Simulation summary

## Mg2Au4SeS7 (space group No. 1)
DFT-PBEsol results
remark: doubtful
static dielectric constant: 22.8

## K2CdZnP2 (space group No. 187)
DFT-PBEsol results
remark: doubtful: the gap is so narrow that the bands may be inverted
mean electron effective mass: 0.07 m_e

## Cd2OSe (space group No. 122)
DFT (r2SCAN) results
lowest optical phonon at the zone centre (negative if imaginary): 46.70 cm⁻¹

## NbPd (space group P4/nmm)
r2SCAN+SOC results
formation energy: -0.30 eV/atom

## Ga2B2As3Sb (space group R3m)
DFT (LDA) results
volume: 18.7 Å³/atom

## MgSe (space group R3m)
optB88-vdW results
calculated band gap: 2.61 eV
experiment: MgSe (zinc blende, F-43m): band gap = 4.05 eV (300 K)

## KNa2VO4 (space group No. 121), at 2.5 GPa
hybrid DFT (HSE06) results
lowest optical phonon at the zone centre (negative if imaginary): 135.5 cm⁻¹

## Nb4Rh4SbAs3 (space group No. 215)
DFT-PBEsol results
shear modulus (Hill average): 24.41 GPa
Young's modulus (Hill average): 70.06 GPa
elastic constant C11: 203.7 GPa
elastic constant C12: 168.0 GPa
elastic constant C44: 30.12 GPa
Poisson's ratio (Hill average): 0.435

## hexagonal close-packed titanium, -1% uniaxial strain along [11-20]
hybrid DFT (HSE06) results
lowest optical phonon at the zone centre (negative if imaginary): 65.81 cm⁻¹

## MgGaAlO4 (space group No. 74), on the lattice of MgInAlO4
hybrid DFT (HSE06) results
mean distance to the nearest neighbour: 2.002 Å
mean distance from the Ga site to its 6 nearest neighbours: 2.050 Å

## MgZnCdSe3 (space group No. 4)
hybrid DFT (HSE06) results
calculated band gap: 2.59 eV

## Ca4Zr3PbO12 (space group No. 229)
DFT-PBEsol results
shear modulus (Hill average): 76.27 GPa
Young's modulus (Hill average): 197.1 GPa
elastic constant C11: 320.8 GPa
elastic constant C12: 76.57 GPa
elastic constant C44: 55.12 GPa

## Al4N2PAs (space group No. 121)
DFT (r2SCAN) results
volume: 15.2 Å³/atom

## Ba2Sb (space group No. 225)
DFT (r2SCAN) results
elastic constant C44: 7.35 GPa
Poisson's ratio (Hill average): 0.327
longitudinal speed of sound in a polycrystal: 2.910 km/s
transverse speed of sound in a polycrystal: 1.476 km/s
elastic Debye temperature: 136.7 K

## ScPdNi4 (space group No. 216), +1.5% uniaxial strain along [110]
DFT (r2SCAN) results
density of states within about 0.2 eV of the Fermi level: 1.073 states/eV per atom
energy relative to the unstrained cell: 1.962 meV/atom
uniaxial stress, positive in tension: 3.241 GPa

## BeZnCd2S4 (space group No. 111)
PBEsol+D3(BJ) results
mean electron effective mass: 0.20 m_e

## Sc3Pt2Mg (space group No. 123)
DFT-PBEsol results
resistivity times mean free path, ρλ (in the basal plane): 9.916 10⁻¹⁶ Ω m²
resistivity times mean free path, ρλ (along c): 34.31 10⁻¹⁶ Ω m²
Poisson's ratio (Hill average): 0.303
longitudinal speed of sound in a polycrystal: 4.223 km/s
transverse speed of sound in a polycrystal: 2.247 km/s
elastic Debye temperature: 281.2 K

## Nb5Ni (space group No. 65), +1% biaxial strain in the (001) plane
MACE-MPA-0 (machine-learned potential) results
remark: without LO-TO splitting
highest zone-center phonon frequency: 205 cm-1

## TaRuN2 (space group No. 51)
DFT-PBEsol results
lowest optical phonon at the zone centre (negative if imaginary): 43.13 cm⁻¹

## In4Ga3N7 (space group R3m)
DFT (r2SCAN) results
remark: without LO-TO splitting
highest zone-center phonon frequency: 708 cm-1

## InB6P7 (space group No. 44)
DFT (r2SCAN) results
formation energy: -0.27 eV/atom

## Ga5In3N8 (space group No. 156)
MACE-MPA-0 (machine-learned potential) results
formation energy: -0.26 eV/atom

## B27 iron monoboride
DFT (r2SCAN) results
remark: without LO-TO splitting
highest zone-center phonon frequency: 804 cm-1

## TiNi5P (space group P4/mmm)
DFT (r2SCAN) results
density of states within about 0.2 eV of the Fermi level: 0.498 states/eV per atom

## 1T-TiTe2 (space group P-3m1)
HSE06+D3(BJ) results
volume: 24.5 Å³/atom
experiment: volume = 26.76 Å³/atom (diffraction)

## Mg2SeTe (space group No. 122), -1.5% biaxial strain in the (100) plane
evGW0@PBEsol results
calculated band gap: 3.64 eV

## Mg4GeSe5 (space group No. 87), +1.5% biaxial strain in the (001) plane, other dimensions held
DFT (r2SCAN) results
energy relative to the unstrained cell: 4.592 meV/atom
mean in-plane stress, positive in tension: 2.238 GPa

## Mg3Hg5S5Te3 (space group No. 156)
M06-2X results
calculated smallest direct gap: 2.002 eV

## TiSnO4 (space group No. 119)
DFT (r2SCAN) results
lattice thermal conductivity across the c axis at 300 K: 14.01 W/(m K)
lattice thermal conductivity along the c axis at 300 K: 6.390 W/(m K)

## C3GeSi10 (space group No. 160)
DFT-PBEsol results
density of states within about 0.4 eV of the Fermi level: 0.200 states/eV per atom

## BiSeBr (space group P63mc), +2.25% biaxial strain in the (0001) plane
HSE06+D3 results
strain normal to the (0001) plane: -1.968 %

## Sr2KTl3O4 (space group No. 8)
r2SCAN+D3(BJ) results
static dielectric constant: 15.9